Simulation summary

Ba2TiMnSe6 (P-3m1) by TM (remark: doubtful: it includes the strain energy of another functional's geometry) => formation energy -1.41 eV per atom
CdHg4S2Se3 (I-4m2), (100) surface, 6.4 Å film by TASK => ionization energy 5.44 eV
(001) layered perovskite Sr2VO4 surface, 6.3 Å film by PBEsol (remark: doubtful: differences from other cells or methods may come from unequal k-meshes, smearings or other settings) => largest spin moment on one atom 0.505 μB
In5Ga3As8 (#6), Sn incorporated on the As sublattice (Sn_As) (site 4 of 8), 1 in 16 by r2SCAN (remark: doubtful: the moment doesn't fit the electron count, so bands are partly filled on this k-mesh) => net spin moment of the cell 0.630 μB, largest spin moment on one atom 0.130 μB
In2Ga3P5 (#5) by PET-MAD-S 1.6 (machine-learned potential) => bulk modulus 72 GPa
HfZr2N (#12) by HSE06 => density of states within about 0.4 eV of the Fermi level 0.376 states/eV per atom
InGa3TeSe3 (P1), neutral Ga vacancy (site 1 of 6), 32-atom cell, from the pure elements by HSE06+D3(BJ) (remark: doubtful: it includes the strain energy of another functional's geometry) => formation energy 2.46 eV
HfSiGe5C7 (#8) by r2SCAN => electron effective mass 0.40 electron masses
Mg4MnPd5 (P4/mmm), (110) surface, 8.5 Å film by HSE12s (remark: not the ground state) => spin polarisation near the Fermi level -3.81 %, largest spin moment on one atom 4.663 μB
InGaS2Se (#36) by r2SCAN+D3(BJ)-ATM => formation energy -0.82 eV per atom
NbSnS2Se2 (#164), Al incorporated on the Sn sublattice (Al_Sn), 1 in 4 by r2SCAN+D3(BJ) => lattice constant a 3.555 Å, lattice constant c 11.79 Å, mean distance from the doped site to its 6 nearest neighbours 2.436 Å, change in volume per atom -3.962 %
(010) Y2Ni2Ga surface (#71), 7.9 Å film by r2SCAN => surface energy 1.40 J/m²
(10-11) Mo2Al surface (#164), 6.6 Å film by r2SCAN => work function 3.89 eV
HfTi2C2N (I4mm) by PBEsol => volume 10.6 Å³ per atom
(11-20) Ba2AuO2Br surface (#166), 6.4 Å film by HSE06 => computed band gap 2.94 eV
Ti3Nb2C2N3 (I4/mmm), (110) surface, 8.6 Å film by r2SCAN => surface energy 1.50 J/m²
(100) PdAg3 surface (#59), 7.0 Å film by HSE06 => computed band gap 0.00 eV
(100) LaAuAl surface (#44), 9.2 Å film by HSE12s => computed band gap 0.00 eV
YScZn6 (#123), Ag incorporated on the Zn sublattice (Ag_Zn) (next to 2 Sc, 2 Y and 10 Zn), 1 in 24 by r2SCAN => density of states within about 0.4 eV of the Fermi level 0.266 states/eV per atom
(110) La2AuGe surface (#225), 10.5 Å film by PET-OMat-S (machine-learned potential) => surface energy 0.64 J/m²
Tl2HfCl4Br2 (#12) by vdW-DF-C09 => formation energy -1.76 eV per atom
(111) Ca6Sn2O surface (#225), 16.9 Å film by PBEsol => surface energy 0.90 J/m²
MgLa2Zn3In4 (#115), neutral Zn-on-In antisite defect (Zn_In) (site 1 of 3), 30-atom cell by WC => density of states within about 0.4 eV of the Fermi level 0.376 states/eV per atom
ZnO (#156) by HSE06 => computed widest gap near the Fermi level 2.487 eV, computed gap between filled and empty levels 2.487 eV; vs experiment: ZnO (P63mc): band gap 3.2 eV (bulk)
Hg3Zn4Te7 (#1), Ga incorporated on the Zn sublattice (Ga_Zn) (site 2 of 4), 1 in 8 by r2SCAN (remark: doubtful) => substitution energy 1.02 eV
Sc3WHf3N8 (#166) by r2SCAN => volume 11.9 Å³ per atom
NaCdAs (Pnma), Sn substituting for As, 12.5% Sn by r2SCAN (remark: doubtful: the k-mesh, or the interpolation on it, may be too coarse) => lattice constant a 7.639 Å, lattice constant b 4.441 Å, lattice constant c 8.190 Å
BiSeBr (#156) by HSE06+D3 => computed smallest direct gap 1.994 eV, hole mass (harmonic mean over directions) 0.993 m_e; vs experiment: BiSeBr (Pnma): smallest direct gap 1.54 eV (film, room-temperature photoluminescence peak)
ScBiSe3 (#160) by rVV10 => bulk modulus 38 GPa
(110) MgPtIn surface (#216), 11.1 Å film by r2SCAN+SOC (remark: doubtful: it includes the strain energy of another functional's geometry) => surface energy 1.00 J/m²
(110) ZrNi5Al4 surface (#123), 8.2 Å film by HSE06 (remark: doubtful: it includes the strain energy of another functional's geometry) => surface energy 1.66 J/m²
RuPtAl2 (#123) by r2SCAN => density of states within about 0.4 eV of the Fermi level 0.170 states/eV per atom